1. Na2CoPbO4 (C2/m, monoclinic): PBEsol V/N 12.2 Å³ per atom
2. Sr2ZnMoO6 (Fm-3m), at 2.5 GPa: PET-MAD-S 1.6 (machine-learned potential) V/N 12.2 Å³ per atom; vs experimental value: Sr2ZnMoO6 (I4/m) at ambient pressure: volume 12.46 Å³/atom (diffraction)
3. rocksalt strontium selenide: r2SCAN V/N 30.9 Å³ per atom; vs experimental value: volume 30.23 Å³/atom (diffraction)
4. Cs2AgYCl6 (P4/mmm, tetragonal): PBE V/N 34.0 Å³ per atom